Computed values

DFT-r2SCAN gives MnFe<sub>2</sub>In (Fm-3m) a heat of formation of 0.30 eV per atom.
DFT-r2SCAN gives ordered In<sub>0.4</sub>Al<sub>0.6</sub>P (R3m) a hole effective mass m<sub>h</sub>* harmonically averaged over directions of 0.318 m0.
r2SCAN+rVV10 predicts that InGa<sub>4</sub>P<sub>2</sub>As<sub>3</sub> (R3m) has a hole effective mass m<sub>h</sub>* harmonically averaged over directions of 0.145 m0.
PET-OMat-S (machine-learned potential) predicts that ScRhNiIn (F-43m) has a volume per atom of 16.3 Å³/atom.
DFT-PBEsol predicts that Cs2Cd3Zr2S8 (P-1) has a hole effective mass m<sub>h</sub>* harmonically averaged over directions of 1.436 m0, a Voigt–Reuss–Hill shear modulus of 7.90 GPa, an isotropic Young's modulus in the Voigt–Reuss–Hill (VRH) scheme of 20.56 GPa, a Poisson's ratio from the Hill-averaged bulk and shear moduli of 0.301 and a polycrystalline longitudinal sound velocity of 2.609 km/s.
DFT-PBEsol predicts that AuPbCl3 (Pm) (on the lattice of AgPbCl3) (remark: without LO-TO splitting) has a highest Γ-point phonon frequency of 340 cm-1.
DSH predicts that Ba<sub>4</sub>N<sub>2</sub>HCl (R-3m) has a theoretical E<sub>g</sub>^dir of 2.867 eV.
DFT-PBEsol predicts that Ti<sub>2</sub>Rh<sub>4</sub>SiGe (Cmmm) (-0.75% biaxial strain in the (001) plane) has an average DOS within approximately ±0.2 eV of the Fermi level of 0.491 states/eV per atom, a strain energy E<sub>s</sub> of 2.424 meV/atom and a mean in-plane stress σ<sub>∥</sub> (positive = tensile) of -3.797 GPa.
DFT-r2SCAN gives Sr<sub>2</sub>AlO<sub>3</sub>H (I4mm) (remark: without LO-TO splitting) a highest Γ-point phonon frequency of 949 cm-1.
DFT-HSE06 predicts that Ba<sub>2</sub>AuAs (R3m) has a theoretical E<sub>g</sub>^dir of 1.223 eV.
DFT (LDA) gives fluorite CdF2 (Fm-3m) a theoretical E<sub>g</sub>^dir of 3.356 eV. Measurements on CdF2 (Fm-3m) find a smallest direct gap of 8.4 eV.
DFT-r2SCAN predicts that Sc<sub>2</sub>CrAuC (P4/mmm) (at 4 GPa) (remark: without LO-TO splitting) has a highest Γ-point phonon frequency of 728 cm-1.
DFT-r2SCAN gives Mg<sub>2</sub>CdZnSe<sub>4</sub> (P-4m2) (+1% biaxial strain in the (110) plane) a lowest q = 0 optical phonon frequency ν<sub>opt</sub> (minus sign if imaginary) of 43.30 cm-1, an average electronic part of the relative permittivity of 5.215 and a long-wavelength index of refraction (isotropic average) of 2.284.
DFT (LDA) predicts that Hf3SSe5 (P3m1) has a volume per atom of 22.9 Å³/atom.
DFT (LDA) gives HfTaN (P3m1) (remark: doubtful: it includes the strain energy of another functional's geometry) a heat of formation of -1.38 eV per atom.
vdW-DF-cx gives ZrIrGe (P-6m2) an average DOS within approximately ±0.2 eV of the Fermi level of 0.648 states/eV per atom and a mean Fermi velocity ⟨v<sub>F</sub>⟩ of 4.409 10⁵ m/s.